Computed values

compound, symmetry, system, theory, remark, result, observed
LiNbO3-type zinc metastannate, -, +0.75% uniaxial strain along [0001], PBEsol+D3(BJ), -, volume 11.2 Å³ per atom, -
magnetite (ferroferric oxide), -, +3% uniaxial strain along [001], r2SCAN+rVV10, -, magnetic moment 2.00 μB per atom, "unstrained Fe3O4 (magnetite, Fd-3m): saturation moment per atom = 0.586 μB (0 K)"
hexagonal molybdenum ditelluride, -, +2% uniaxial strain along [11-20], r2SCAN+rVV10, doubtful: two programs disagree under rev-vdW-DF2, lattice thermal conductivity along the c axis at 300 K 2.266 W/(m K), "unstrained MoTe2 (P63/mmc): thermal conductivity = 2.5 W/(m K) (single crystal, along c, 300 K, TDTR)"
MgAu2GeS4, I-4, -, DFT-r2SCAN, -, volume 21.9 Å³ per atom, -
In2Ga5N7, I-4m2, -, PET-OMAD-S (machine-learned potential), -, lowest optical phonon at the zone centre (negative if imaginary) 69.59 cm⁻¹; mean lattice thermal conductivity at 300 K 64.79 W/(m K); lattice thermal conductivity across the c axis at 300 K 80.76 W/(m K); mean lattice thermal conductivity at 300 K with a single isotope of each element 71.18 W/(m K), -
TaAgAl, I4mm, on the lattice of TaPtAl, DFT-r2SCAN, -, calculated band gap 0.00 eV, -
CsBiN, C2/m, -1% biaxial strain in the (010) plane, DFT-r2SCAN, -, calculated band gap 0.00 eV, -
In3RhGa2, Immm, -, DFT-PBEsol, -, volume 19.7 Å³ per atom, -
Sr2Ga2O5, C2/m, -, r2SCAN+D3(BJ)-ATM, -, calculated smallest direct gap 3.342 eV, -
Mg3ZnSi2O8, R-3m, on the lattice of Mg3ZnGe2O8, DFT-PBEsol, -, static dielectric constant 11.2, -
Be3CdSe2Te2, C2, -, TM, doubtful, electron effective mass 0.50 electron masses, -
CaLuNO, Pmma, -, r2SCAN+D4, -, hole mass (harmonic mean over directions) 0.519 m_e, -